[PBEsol] tetragonal SnSiC2 (P-4m2): density = 5.504 g/cm3, mean nearest-neighbour distance = 1.982 Å, unit-cell parameter a = 3.304 Å, c-axis lattice parameter = 4.719 Å, average distance from the Sn site to its 4 nearest neighbors = 2.144 Å
[PET-MAD-S 1.6 (machine-learned potential)] AgCd2GaS4 (Pmn21): heat of formation = -0.75 eV per atom
[PBEsol] tetragonal HfSiO4 (I-4m2) (remark: doubtful): c-axis lattice parameter = 9.816 Å, average distance from the Hf site to its 6 nearest neighbors = 2.050 Å
[PBEsol] YSb3Te6, sheet, on the lattice of BiSb3Te6: mean nearest-neighbour distance = 2.968 Å, thickness between the outermost atoms = 7.357 Å, average distance from the Y site to its 6 nearest neighbors = 3.058 Å
[GLLB-SC] orthorhombic GeS (Pnma), -2% uniaxial strain along [001]: me* = 0.27 m_0
[GFN1-xTB (tight binding)] zinc-blende InAs (F-43m), applied [001]–[110] shear of +2.25%: strain-induced change in total energy = 0.810 meV/atom, shear stress = 0.424 GPa
[r²SCAN+D3(BJ)] Nb2WMoS8 (Pmm2), +1% biaxial strain in the (010) plane: V/N = 19.0 Å³ per atom
[PW91] monoclinic hafnium titanium nitride (HfTiN2) (C2/m), +2.4% (001) biaxial strain: computed bandgap = 0.00 eV
[r2SCAN] TiCr3S6 (R3) (remark: doubtful): V/N = 17.4 Å³ per atom
[PBE] In2SeS, ultrathin sheet, under an in-plane biaxial strain of -1% (remark: without LO-TO splitting): highest phonon wavenumber at q = 0 (without LO–TO splitting) = 270 cm^-1
[PBEsol] cubic sodium lithium bromide (Na3LiBr4) (P-43m) (remark: doubtful): hole effective mass (harmonic mean over directions) = 1.700 m_0
[r²SCAN+D3(BJ)] orthorhombic PAsO4 (Pnma), -1% (100) biaxial strain: V/N = 12.3 Å³ per atom; vs lab value: unstrained PAsO4 (Pnma): volume 12.71 Å³/atom (diffraction)